According to r2SCAN, HgGa2O4 (mercury gallium oxide) [Fd-3m] has an atomic volume of 12 Å³/atom.
According to r2SCAN+U, popovite (Cu5O10As2) has an atomic volume of 12 Å³/atom.
At the r2SCANh level, SnTm8Pb15Sb8O48 [P1] shows an atomic volume of 14 Å³/atom.
According to r2SCAN+rVV10, the Ca-Cu-In compound CaCuIn3 [Pmma] has an atomic volume of 22 Å³/atom.
According to r2SCAN+rVV10, Sc2HfN (scandium hafnium nitride) [Immm] has an atomic volume of 18 Å³/atom.
According to PBEsol, HfTi5C4 (hafnium titanium carbide) [C2/m] has an atomic volume of 12 Å³/atom.
According to r2SCAN, SmFeSi (samarium iron silicide) [P4/nmm] has an atomic volume of 19 Å³/atom.
According to r2SCAN, the Y-Cu compound Y3Cu11 [Immm] has an atomic volume of 15 Å³/atom.
At the r2SCANh level, Sn7MoO16 (tin molybdenum oxide) [P-1] shows an atomic volume of 11 Å³/atom.
At the r2SCAN level, the V-Mo compound VMo5 [Cmmm] shows an atomic volume of 15 Å³/atom.
According to HSE06, Li7NbO6 [P1] has an atomic volume of 9 Å³/atom.
At the r2SCAN+rVV10 level, lime (calcium oxide) (non-spin-polarized) shows an atomic volume of 14 Å³/atom. As measured, CaO (Fm-3m) has a volume of 13.92 Å³/atom (298 K, diffraction).
At the r2SCAN level, YPtBi [F-43m] shows an atomic volume of 25 Å³/atom.
According to r2SCAN+rVV10, Ti2Nd2O5Se2 [I4/mmm] has an atomic volume of 16 Å³/atom.
According to r2SCAN, the Co-Sn compound Co3Sn4 [C2/m] has an atomic volume of 18 Å³/atom.
At the r2SCANh level, Mo7Zr4SeO32 [P1] shows an atomic volume of 13 Å³/atom.
According to r2SCAN, Ce3B2N4 [Immm] has an atomic volume of 13 Å³/atom. In experiments on it, the volume is 13.40 Å³/atom (diffraction).
According to r2SCAN+rVV10, galena (lead sulfide) [Fm-3m] has an atomic volume of 26 Å³/atom. Experimentally, it has a volume of 25.98 Å³/atom (200 K, diffraction).
According to r2SCAN+rVV10, Zn5Se4S [I-4] has an atomic volume of 22 Å³/atom.
According to r2SCAN+rVV10, AgInS2 [Pna21] has an atomic volume of 24 Å³/atom. As measured, AgInS2 (Pna21) has a volume of 24.22 Å³/atom (diffraction).
According to r2SCAN, Pr2CoGa4Si2 (praseodymium cobalt gallium silicide) [I4/mmm] has an atomic volume of 19 Å³/atom.
At the r2SCAN level, the Gd-Rh-Tl compound Gd3Rh2Tl3 [P-62m] shows an atomic volume of 24 Å³/atom.
At the HSE06 level, Mg4HgS5 (magnesium mercury sulfide) [R3m] shows an atomic volume of 23 Å³/atom.
At the r2SCAN level, the Pr-Ag-Al compound PrAgAl2 [R-3m] shows an atomic volume of 21 Å³/atom.
According to r2SCAN, the Sr-Ni compound SrNi3 [P63/mmc] has an atomic volume of 18 Å³/atom.
At the r2SCAN level, Ta2Cr3Si (tantalum chromium silicide) [P63/mmc] shows an atomic volume of 14 Å³/atom.
According to r2SCAN, the La-Pd compound LaPd [Cmcm] has an atomic volume of 26 Å³/atom.
According to r2SCANh, Sn4Ga8Mg3PbN16 [I-4m2] has an atomic volume of 13 Å³/atom.
According to r2SCAN, Ca11CdO12F12 [P1] has an atomic volume of 13 Å³/atom.
At the HSEsol level, Al8Cu4Ag3KTe16 [I-4] shows an atomic volume of 29 Å³/atom.
According to r2SCANh, Mg8ScAl15Ge8N32 [I-4] has an atomic volume of 11 Å³/atom.
At the r2SCAN level, Mn5Os3 [Cmmm] shows an atomic volume of 13 Å³/atom.